PET-OMAD-S (machine-learned potential) predicts that Al₈N₂P₄SbAs (Amm2, orthorhombic) has an enthalpy of formation of -0.5 eV atom⁻¹.

HSE06 predicts that ZrPdIn₂ (0 0 1) (Cmcm, orthorhombic) (thickness t = 3.5 Å) has an electronic DOS in a window of about ±0.2 eV centered on the Fermi energy of 1.118 states/eV per atom.

TM gives Pt₇Au₂ (P-31m, trigonal) an electronic DOS in a window of about ±0.2 eV centered on the Fermi energy of 1.330 states/eV per atom.

PBEsol gives a substitutional Ge impurity at the Au site in L10 AuCu (P4/mmm, tetragonal) (sublattice concentration 1/16) an electronic DOS in a window of about ±0.4 eV centered on the Fermi energy of 0.300 states/eV per atom.

LDA gives ZnGa2SiAs4 (I-42m) a C33 of 117.4 GPa, a C44 of 60.17 GPa, an isotropic Poisson ratio (VRH) of 0.246, a longitudinal acoustic velocity (polycrystalline average) of 5.193 km s⁻¹, an isotropic aggregate VS of 3.014 km s⁻¹ and a Debye temperature ΘD from the average sound velocity of 358.0 K.

MS0 predicts that a substitutional As impurity at the Te site (site 4 of 8) in Mg₃Cd₅Te₈ (Pm, monoclinic) (sublattice concentration 1/16) (remark: doubtful: it includes the strain energy of another functional's geometry) has a substitutional energy of 1.8 eV.

r2SCAN gives TiTa₂Mo (0 1 0) (Immm, orthorhombic) (thickness t = 6.9 Å) an electronic DOS in a window of about ±0.2 eV centered on the Fermi energy of 1.160 states/eV per atom.

r2SCAN predicts that a neutral Br vacancy in K4CdBr6 (R-3c) (44-atom cell) has a calculated largest gap near EF of 2.475 eV and a calculated electronic gap between occupied and empty levels of 0.851 eV.

HSE06 predicts that the (11-20) surface of Ni3GeSi (P-6m2) (7.6 Å film) has a work function φ of 4.9 eV.

r2SCAN predicts that a neutral I vacancy defect in Sr₂PtI (P2₁/m, monoclinic) (32-atom cell, μi = μi(pure element)) has a ΔEf of 3.6 eV.

PBEsol gives Ti₃Pt₂NiGe₃ (Imm2, orthorhombic) an average volume per atom of 16 Å^3/atom.

HSE06 gives a substitutional Ga impurity at the Si site in Co₂AlSi (Fm-3m, cubic) (sublattice concentration 1/8) (remark: doubtful: it includes the strain energy of another functional's geometry) a substitutional energy of 0.8 eV.

r2SCAN predicts that a substitutional N impurity at the O site (site 6 of 6) in SrO₆Br₂ (Cc, monoclinic) (sublattice concentration 1/24) has a unit-cell parameter a of 7.561 Å, a cell parameter along the b axis of 11.75 Å, a c-axis lattice parameter of 7.423 Å, an average nearest-neighbor distance at the doped site of 1.756 Å and a relative change in volume per atom of 0.068 %.

r2SCAN gives SrGa4O7 (C2/c) an enthalpy of formation of -2.3 eV atom⁻¹.

r2SCAN predicts that a neutral Ag vacancy defect in AgFeI₄ (I-4, tetragonal) (calculated in a cell of 30 atoms) (remark: not the ground state) has a cell spin magnetic moment of 24 μ_B and a maximum local spin moment of 3.682 μ_B.

HSE12 gives rutile MgF₂ (0 0 1) (thickness t = 13.8 Å) an E_vac − E_VBM of 9.9 eV.

r2SCAN predicts that Nb₄InC₂O (P-6m2, hexagonal) has an electronic DOS in a window of about ±0.4 eV centered on the Fermi energy of 0.423 states/eV per atom.

mBEEF gives NiAl₂ (1 0 0) (I4/mmm, tetragonal) (thickness t = 10.0 Å) an electronic DOS in a window of about ±0.2 eV centered on the Fermi energy of 0.549 states/eV per atom.

MGGAC gives D019 Ti₃Al (10-10) (thickness t = 4.9 Å) a work function φ of 3.7 eV.

HSE06 predicts that a nanosheet of HfSeHBr (remark: doubtful) has an E_vac − E_VBM of 6.7 eV.

HSE06 predicts that LiO (P4₂/mnm, tetragonal) has a calculated largest gap near EF of 5.404 eV and a calculated electronic gap between occupied and empty levels of 5.404 eV. Experiment gives LiO (P63/mmc) an optical gap of 3.0 eV (powder, 295 K, UV/Vis diffuse reflectance).

PBEsol gives Tl₂MnSnCl₆ (R-3, rhombohedral) (remark: not the ground state) a direction-averaged hole mass mh (harmonic mean) of 0.479 m_0, a GH of 7.05 GPa, a Young's modulus (Voigt–Reuss–Hill average) of 19.52 GPa, a C11 of 45.25 GPa, a C12 of 30.11 GPa and a C13 of 20.89 GPa.

MACE-MPA-0 (machine-learned potential) gives a substitutional Co impurity at the Ni site in Mn₃Ni (Fmmm, orthorhombic) (sublattice concentration 1/8) a substitutional energy of 0.0 eV.

PBEsol predicts that Pb₃SnS₂Se₂ (1 1 0) (P4/mmm, tetragonal) (thickness t = 8.9 Å) has a calculated energy gap of 0.5 eV.